Q: What does DD-PBE0 give for HgPSeS₂ in C2/m (with the lattice vectors of ZnPSeS₂)?
A: The calculated lowest direct bandgap is 2.022 eV.

Task: estimate the HSE result for GaAl3P3Sb in Cm (at 1 GPa).
Answer: calculated lowest direct bandgap 1.057 eV

Q: What does HISS give for MgCd₂HgTe₄ in P4̄2m?
A: The calculated lowest direct bandgap is 1.787 eV.

Task: estimate the SCAN0 result for MgCd₃S₃Se in P3m1 (biaxially strained by +2.4% in the (0001) plane).
Answer: calculated lowest direct bandgap 2.945 eV

Q: What does B1WC give for In2AlN3 in P3m1 (at 5 GPa)?
A: The calculated lowest direct bandgap is 1.510 eV.

Q: What does HSE06+D3(BJ) give for trigonal Se in P3₁21?
A: The calculated lowest direct bandgap is 1.811 eV.
When it is measured, the smallest direct gap is 1.95 eV (at an unstated temperature).

Q: What does r2SCANh give for Ga2Al2P3As in P3m1?
A: The calculated lowest direct bandgap is 2.148 eV.

Task: estimate the LAK result for AlSiCN in P3m1.
Answer: calculated lowest direct bandgap 5.227 eV